Crystal	Symmetry	System	Functional	Remark	Result	measured
IrGe2	I4/mcm	-	HISS+SOC	without LO-TO splitting	highest-frequency Γ mode without LO–TO splitting 286 cm⁻¹	-
BiLi2Rb	Pmmn	fixed CsLi2Bi cell	SCAN	-	calculated band gap 0.33 eV	-
CoMoZrHf	P4mm	-	LDA	-	average DOS within approximately ±0.2 eV of the Fermi level 0.993 states/eV per atom; average Fermi velocity 2.926 10⁵ m/s; maximum local spin moment 0.000 μ_B	-
ordered Sc0.5In0.25Al0.25N	P4mm	-	HSE	-	calculated band gap 1.26 eV	-
SbInSe3	R3c	-	LDA	-	hole effective mass mh* harmonically averaged over directions 0.529 m0	-
Mo2W2ZrC5	P3m1	-	LDA	-	calculated band gap 0.00 eV	-
AlRu7	Fm-3m	-	GGA-PBEsol	-	calculated band gap 0.00 eV	-
Zn2In3GaO8	R-3m	-	PET-OMAD-S (machine-learned potential)	-	Hill shear modulus 62.98 GPa; Hill Young's modulus EH 166.2 GPa; elastic modulus C11 244.7 GPa; elastic modulus C12 115.5 GPa; elastic modulus C13 99.46 GPa; elastic modulus C33 259.4 GPa	-
AlGa5PAs5	P3m1	-	HSE	-	calculated smallest direct gap 1.478 eV; hole effective mass mh* harmonically averaged over directions 0.196 m0	-
Rh7Co	Fm-3m	-	WC	not the ground state	calculated band gap 0.00 eV	-
SrBa2Sb2	P-3m1	-	PET-MAD-S 1.6 (machine-learned potential)	-	V/N 42.9 Å³/atom	-
AlSiP	P3m1	-3% uniaxial strain along [0001]	GGA-PBEsol	-	V/N 20.0 Å³/atom	-
TiRh2	Cmmm	+1% biaxial strain in the (001) plane	r2SCAN+SOC	-	V/N 14.4 Å³/atom	-
B2 FeCo	Pm-3m	+2.4% biaxial strain parallel to (110), zero out-of-plane strain	r2SCAN-L	-	net magnetic moment μ 2.33 Bohr magnetons per atom	unstrained FeCo (CuZn type, Pm-3m): saturation moment per atom = 2.35 μB (0 K, ordered state)
chalcopyrite CdGeP2	-	-	HISS	-	V/N 22.1 Å³/atom	volume = 22.15 Å³/atom (diffraction)
YMn2Ga2C	P4/mmm	-	PBEsol+DMFT	-	long-time d-shell moment in the paramagnet (maximum over sites) 1.337 μ_B; largest equal-time local magnetic moment of any d shell 2.351 μ_B; quasiparticle mass renormalisation 2.825	-